First-principles data

SrGe4O9 (C2) by BLYP+D3(BJ) → cell volume per atom 13.1 A^3/atom; vs lab value: SrGe4O9 (P321): volume 12.60 Å³/atom (293 K, diffraction)
K2PtS2 (Immm), +2% isotropic strain within the (010) plane by WC → theoretical Eg (direct) 1.697 eV
NaSr2AcTe2Se2 (P2/m) by PBEsol → cell volume per atom 32.6 A^3/atom
Mg2PbS3 (P-3m1), -1% isotropic strain within the (0001) plane by r²SCAN → a 3.789 Å, lattice parameter c 9.725 Å, ρ_calc 4.834 g cm⁻³, average nearest-neighbour interatomic distance 2.669 Å, min. S–1NN distance 2.610 Å, longest center-to-vertex distance in the S coordination polyhedron 2.936 Å
VCu2Zn (P4/mmm) by PBEsol → lowest zone-centre optic mode frequency (negative when imaginary) 131.1 1/cm, ρph(300 K) in the ab plane 12.89 μΩ cm, 300 K lattice-scattering resistivity along c 25.12 μΩ cm, EPC constant λ 0.612, 300 K electron mean free path 6.319 nm
SnTiO3 (P21/m), on the lattice of PbTiO3 by HSE06 → theoretical Eg (direct) 3.169 eV
rock-salt ScN (Fm-3m), +4.5% uniaxial strain along [111] by HSEsol → theoretical energy gap 0.69 eV; vs lab value: unstrained ScN (rock salt, Fm-3m): band gap 1.2 eV (ARPES)
ordered Cd0.25Zn0.75S (Amm2), with the lattice vectors of MgZn3S4 by r²SCAN → static dielectric constant ε0 8.5
Nb2ZnC (P6_3/mmc), +1% isotropic strain within the (10-10) plane by HSE06 (remark: without LO-TO splitting) → top zone-centre optical mode 684 1/cm
K3HF2 (P-3m1) by PET-MAD-S 1.6 (machine-learned potential) → elastic stiffness constant C44 20.99 GPa, νH 0.218, polycrystalline longitudinal sound velocity 4.737 km s⁻¹, vt (polycrystal) 2.845 km s⁻¹, Debye temperature from elastic constants 346.5 K
Ti2Zr2GeSi (P4mm) by PBEsol → bulk resistivity at room temperature 40.3 μΩ cm
TiZnGa2 (P4/mmm) by r²SCAN → a 3.928 Å, lattice parameter c 3.848 Å, ρ_calc 7.066 g cm⁻³, average nearest-neighbour interatomic distance 2.750 Å
Ga2PN (P4/mmm) by OFR2 → cell volume per atom 13.3 A^3/atom
RbAlSe2 (I4/mcm) by LDA → theoretical Eg (direct) 2.878 eV
ordered Cd0.8Mg0.2Se0.8Te0.2 (Imm2) by HSE06 → cell volume per atom 29.8 A^3/atom
Co6In2CN (Fm-3m) by LDA (remark: doubtful) → ΔH_mix relative to Co3InN (Pm-3m) and Co3InC (Pm-3m) 7.986 meV/atom